Simulation summary

optB86b-vdW run on InGa3Se3S (P3m1), +1.6% biaxial strain in the (0001) plane, other dimensions held finished: computed electronic band gap = 0.45 eV
PBE+D3(BJ) run on GeSSe (P3m1) finished: V/N = 20.8 Å3/atom
GGA-PBEsol run on Pt3Ge2 (Cmcm), +1.2% uniaxial strain along [010] finished: lattice parameter a = 3.438 Å, unit-cell parameter b = 12.32 Å, lattice parameter c = 7.567 Å, mass density = 15.14 g/cm3, ⟨d_NN⟩ = 2.558 Å, minimum first-shell distance around Pt = 2.544 Å
HSE06@PBE run on In2Ga3As5 (C2) finished: computed electronic band gap = 0.77 eV [experiment: Ga0.6In0.4As (alloy, F-43m): band gap = 0.9 eV (polycrystal, direct, n-type, extrapolated to 0 K, optical absorption)]
SCAN run on PbZrSr2O6 (P4mm) (remark: doubtful) finished: directionally averaged hole effective mass (harmonic mean) = 1.488 m0
PBE+D3(BJ) run on Mo2SSe2Te (P3m1), P3m1 order with 27% unlike pairs finished: computed electronic band gap = 0.23 eV
HSE run on WSSe (P-6m2) finished: computed minimum direct energy gap = 1.430 eV [experiment: WSSe (alloy, P63/mmc): optical gap = 1.77 eV (1 layer, micro-photoluminescence peak)]
GGA-PBE run on AlBNP (Pmm2) finished: electronic density of states near the Fermi level (within about 0.2 eV) = 0.158 states/eV per atom, average band velocity magnitude at E_F = 8.409 10⁵ m/s